Compound, Space group, Functional, Cell volume per atom [A^3/atom], experiment
GeIrSc, "P4/nmm, no. 129", r²SCAN, 17.6, -
As2HgKRbZn, "P3m1, no. 156", r2SCAN+rVV10, 28.7, -
BaNSbSr2, "P4/mmm, no. 123", r2SCAN+rVV10, 29.4, -
Ag2O6Pd2Rh, "C2/m, no. 12", r²SCAN, 14.0, -
BSiTi4, "P4/mcc, no. 124", r²SCAN, 14.0, -
Al2FeNb, "P4/mmm, no. 123", r²SCAN, 14.2, -
Tl2GaPaCl8, P2/m, r2SCAN+rVV10, 33.5, -
Ba2Sr3Zn7, "P-62m, no. 189", r²SCAN, 30.5, -
In5S12Tb3, "P21/m, no. 11", r²SCAN, 22.6, volume 22.64 Å³/atom (diffraction)
SrYNi2Si4, Amm2, r²SCAN, 17.1, -
AgMg3Pd2Y3, "P-62m, no. 189", r²SCAN, 22.2, -
Rb2UBr5, Pnma, r2SCAN+U, 35.3, -
Ag6Au5Sn, "Immm, no. 71", r²SCAN, 17.9, -
F3OOs, "Cmcm, no. 63", r2SCAN+rVV10, 11.6, -
Cl6Cs2NaTl3, "C2/m, no. 12", r2SCAN+rVV10, 33.1, -
GeNiPd, "P4/nmm, no. 129", r²SCAN, 13.5, -
Cl7InSn2Tl2, "Imm2, no. 44", r2SCAN+rVV10, 33.5, -
As2C2HfTa3, "P3m1, no. 156", r²SCAN, 14.5, -
Cl6CrRh, "C2, no. 5", r2SCAN+U+rVV10, 22.0, -
Au2CuLi, "P4/mmm, no. 123", r²SCAN, 14.5, -
Gd4S12Si3, "P21/c, no. 14", r²SCAN, 23.5, volume 22.93 Å³/atom (diffraction)
AlCeK2O12Si4, "C2/c, no. 15", r2SCAN+U, 15.4, -
ZrNiRhIn, F-43m, r²SCAN, 16.3, -
As4La5Se, "C2/m, no. 12", r2SCAN+rVV10, 29.2, -